Simulation summary

compound; symmetry; method; result; experimental value
Zr8Sc2O19; P-4m2; r2SCAN; "elastic constant (C11) 366 GPa; elastic constant (C12) 226 GPa; elastic constant (C13) 87.3 GPa; elastic constant (C33) 348 GPa; elastic constant (C44) 43.2 GPa; elastic constant (C66) 182 GPa"; -
In4Pd2LaBa; Amm2; r2SCAN; "electrons per atom (filled shells, Pd 4d) 9.3; band centre from the Fermi level (filled shells, Pd 4d) -3.28 eV; electrons per atom (filled shells, In 5s) 1.2; band centre from the Fermi level (filled shells, In 5s) -5.68 eV; electrons per atom (filled shells, In 5p) 2.2; band centre from the Fermi level (filled shells, In 5p) -2.58 eV"; -
Na3VCl6; C2; r²SCAN+U+rVV10; "effective density of valence states at 300 K 2.6e+20 per cm³; distance to the next valence band of its spin 0.04 eV; distance to the valence top of the other spin 0.94 eV"; -
PtNi4V3; I4/mmm; r2SCAN; bulk modulus 228 GPa; -
CoCaLiF6; C2/c; r²SCAN+U; "field gradient Vzz (Li) -0.037 ×10²¹ V/m²; field gradient's asymmetry (Li) 0.48; quadrupole coupling size (Li) 0.036 MHz; highest NQR line (Li) 0.019 MHz; field gradient Vzz (Ca) -1.20 ×10²¹ V/m²; field gradient's asymmetry (Ca) 0.36"; -
TiBaO3; P2_1/m; r2SCAN; "energy above hull 74 meV/atom; cohesive energy 6.38 eV/atom; density 4.03 g/cm³"; TiBaO3 (P4mm): density 6 g/cm³ (300 K)
RhNiLaP2; P4/nmm; r2SCAN; "nearest neighbours (Rh–P) 2.34 Å; nearest neighbours (Ni–P) 2.39 Å; nearest neighbours (La–Ni) 3.11 Å"; -
calcio-olivine (Ca2SiO4); -; r2SCAN; "hole mass (along b) 2.1 m_e; hole mass (along c) 6.8 m_e; hole mass (along a) 20 m_e"; -
CuSrS2; P4/nmm; r2SCAN; "unscreened plasma energy of free electrons 3.47 eV; least unscreened plasma energy over polarisations 0.79 eV; lowest plasmon 15.92 eV; sunlight absorbed by an opaque piece 68 %; daylight through a 10 nm film 83 %; width of hyperbolic range 0.94 eV"; -
In3Zn4MgLa2; P-4m2; r2SCAN; "reflectance (450 nm) 55 %; reflectance (550 nm) 55 %; reflectance (633 nm) 56 %; reflectance (650 nm) 56 %"; -
AuPtHf; P4/nmm; r2SCAN; "electrons per atom (filled shells, Hf 5d) 3.0; band centre from the Fermi level (filled shells, Hf 5d) -3.30 eV; electrons per atom (filled shells, Pt 5d) 8.9; band centre from the Fermi level (filled shells, Pt 5d) -3.61 eV; electrons per atom (filled shells, Au 5d) 9.6; band centre from the Fermi level (filled shells, Au 5d) -5.21 eV"; -
KYbC2O6; C2/c; r2SCAN; "mean Bader basin volume (K) 18.8 Å³; mean Bader basin volume (Yb) 12.0 Å³; mean Bader basin volume (C) 3.1 Å³; mean Bader basin volume (O) 15.0 Å³"; -
Zn2FeSc3; P4/mmm; r2SCAN; "reflectance (450 nm) 45 %; reflectance (550 nm) 42 %; reflectance (633 nm) 41 %; reflectance (650 nm) 41 %"; -
BeCu2SiS4; I-42m; r2SCAN; "mean Bader charge (Cu) 0.53 e; mean Bader charge (Be) 1.67 e; mean Bader charge (Si) 2.62 e; mean Bader charge (S) -1.34 e"; -
La6Ir3Ga; P21/m; r2SCAN; states at the Fermi level 0.60 per eV per atom; -
ZnCu2GeSe2S2; Pmn2_1; HSE06; "computed least direct gap 1.46 eV; computed band gap with spin-orbit coupling 1.46 eV"; ZnCu2GeSe2S2 (alloy, I-4): band gap 1.69 eV (film, external quantum efficiency edge)
Au2FeSc3; P4/mmm; r2SCAN; "mean Bader charge (Sc) 1.54 e; mean Bader charge (Fe) -1.39 e; mean Bader charge (Au) -1.61 e"; -
AgPd3Y2Ge4; P-4m2; r2SCAN; volume 18.6 Å³/atom; -
NaPuC2O6; Pmc2_1; r2SCAN; computed band gap 0.70 eV; -
FrCuS3; C2/c; r²SCAN+rVV10; formation energy -0.58 eV/atom; -
Al6Rh5Ru; Immm; r2SCAN; bulk modulus 217 GPa; -
AlH7B2P2O13; C2/c; r2SCAN; "field gradient Vzz (Al) -1.01 ×10²¹ V/m²; field gradient's asymmetry (Al) 0.31; quadrupole coupling size (Al) 3.57 MHz; highest NQR line (Al) 1.05 MHz; field gradient Vzz (B) -0.19 ×10²¹ V/m²; field gradient's asymmetry (B) 0.54"; -
MnY2Si; Amm2; r2SCAN; formation energy -0.52 eV/atom; -
Ga2BaGeSe6; P1; r²SCAN+rVV10; "mean Bader charge (Ba) 1.55 e; mean Bader charge (Ga) 1.06 e; mean Bader charge (Ge) 1.01 e; mean Bader charge (Se) -0.78 e"; -